Rb$_{2}$Li$_{4}$PSb (space group #25) by HISS+SOC → calculated min. direct gap 1.394 eV, directionally averaged hole effective mass (harmonic mean) 0.410 m₀, modulus of rigidity (Hill average) 12.24 GPa, polycrystalline Young's modulus (Hill) 30.44 GPa, Poisson's ratio (Voigt–Reuss–Hill average) 0.244, v$_{L}$ (polycrystal) 3.610 km/s
Sn$_{2}$Si$_{3}$ (space group #8) by HSE12s → calculated min. direct gap 0.393 eV
Cs3TeO4F (space group P-43m), -1.5% biaxial strain in the (111) plane by HSEsol+SOC → calculated min. direct gap 4.961 eV
MgGa2Se4 (space group P-42m) by rSCAN → calculated min. direct gap 1.733 eV [measured: MgGa2Se4 (defect chalcopyrite-like, tetragonal, I-4): band gap 2.96 eV (powder, 300 K, UV-Vis-NIR diffuse reflectance)]